Crystal  Symmetry  Method  Remark  V/N [Å³/atom]  observed
Pd₁₆ScZr  C2/m, No. 12  SOGGA  -  14.8  -
ordered Sc₀.₃₇₅Ga₀.₆₂₅N  I4̄m2, No. 119  GGA-PBEsol  -  12.4  -
ZnPb₃STe₃  Amm2, No. 38  PET-OMat-S (machine-learned potential)  -  33.3  -
beta-V₂O₅  -  HSE06+D3  -  11.7  V2O5 (Pmmn): volume 12.80 Å³/atom (292 K, diffraction)
Pb2Cd6Se4Te3S  Fmm2  HSE06  -  33.3  -
MnCuCs₂I₅Cl  Fmm2, No. 42  r²SCAN  -  38.7  -
GaCu₃Au₄  Fmmm, No. 69  SevenNet-l3i5 (machine-learned potential)  doubtful: it relaxed to a cell whose proportions differ from the given one's by over 8%  15.5  -
NaAsS₂  C2/c, No. 15  GGA-PBEsol  -  21.7  NaAsS2 (P21/c): volume 23.13 Å³/atom (diffraction)
Cu₂Ag₃Co  P3m1, No. 156  GGA-PBEsol  -  14.0  -
tetragonal perovskite TiBaO₃  -  PET-OMat-S (machine-learned potential)  -  13.5  volume 12.85 Å³/atom (diffraction)
Nb4PdPt3Ge4  Pm  GGA-PBEsol  -  15.7  -
K₂CsSb  Fm3̄m, No. 225  HSE06  -  40.9  -
cementite-type Fe₃B  -  PET-OMat-S (machine-learned potential)  -  9.8  -
ordered FeCoSi₀.₇₅Ge₀.₂₅  Pm, No. 6  GGA-PBEsol  -  10.7  -
Hf₂B₃  Cmcm, No. 63  GGA-PBEsol  -  10.9  -
AuNa₅BrCl₃  Cm, No. 8  PET-MAD-S 1.6 (machine-learned potential)  -  23.6  -
FeMn  P3̄m1, No. 164  MEAM (force field)  -  12.0  -
AuAg2InSn  Fmm2  GGA-PBEsol  -  20.2  -
CsScCdBr6  P312  PET-MAD-S 1.6 (machine-learned potential)  -  38.8  -
SnGa₂Pt₇  I4/mmm, No. 139  PET-MAD-S 1.6 (machine-learned potential)  -  16.4  -
V₂Ca₂O₇  C2/m, No. 12  r2SCAN+D3(BJ)-ATM  -  14.6  -
HgCd₂SSe₂  Cmc2₁, No. 36  r2SCAN+D3(BJ)-ATM  -  27.5  -
Rb2TeBr4I2  I4/m  HSE06  -  40.6  -
SrFeOsO6  P312  r²SCAN  doubtful: the cell isn't fully relaxed  13.3  -
CuLa₃  Pnma, No. 62  GGA-PBEsol  -  29.2  -
CrMo3C2  Fmm2  SevenNet-l3i5 (machine-learned potential)  -  11.2  -
Sc₄Sb₂PS  Cmmm, No. 65  PET-MAD-S 1.6 (machine-learned potential)  -  22.2  -
Pb₂ZnPt₃  Cmcm, No. 63  SevenNet-l3i5 (machine-learned potential)  doubtful: it relaxed to a cell whose proportions differ from the given one's by over 8%  20.9  -
AlNiW  Cmmm, No. 65  PET-OMat-S (machine-learned potential)  doubtful: it relaxed to a cell whose proportions differ from the given one's by over 8%  13.8  -
V₂KCl₆  P3̄1m, No. 162  GGA-PBEsol  -  25.6  -
In₂Sb₃GaTe₉  Cm, No. 8  r2SCAN+D3(BJ)  -  31.9  -
ordered K₂LiAl₀.₅Ga₀.₅P₂  I222, No. 23  WC  -  22.8  -